1. GdTa2V2C5 (space group R-3m): r²SCAN volume 11.1 Å^3/atom
2. TiAl$_{2}$ (space group No. 194): r²SCAN volume 15.8 Å^3/atom; vs experiment: TiAl2 (Cmmm): volume = 16.09 Å³/atom (diffraction)
3. Cs$_{3}$CoO$_{4}$ (space group No. 51): r2SCAN+U volume 24.2 Å^3/atom
4. Mn$_{2}$Co (space group No. 139): GGA-PBE volume 11.3 Å^3/atom
5. AcAgO2 (space group R-3m): r²SCAN volume 21.2 Å^3/atom
6. Rb$_{2}$Sr$_{4}$PbBi$_{2}$ (space group No. 164): r²SCAN volume 46.8 Å^3/atom
7. BOF (space group No. 76): r2SCAN0 volume 12.2 Å^3/atom
8. Rb2Co2O5 (space group C2): r2SCAN+U volume 17.1 Å^3/atom
9. Ti$_{2}$VMnAs$_{2}$ (space group No. 115): r²SCAN volume 14.8 Å^3/atom
10. LaZn$_{4}$ (space group No. 139): GGA-PBE volume 19.9 Å^3/atom; vs experiment: LaZn4 (Cmcm): volume = 20.01 Å³/atom (296 K, diffraction)
11. CsTlSnTe$_{3}$ (space group No. 63): r2SCAN+rVV10 volume 40.5 Å^3/atom
12. Ni2FeSbO6 (space group R3): r2SCAN+U volume 10.5 Å^3/atom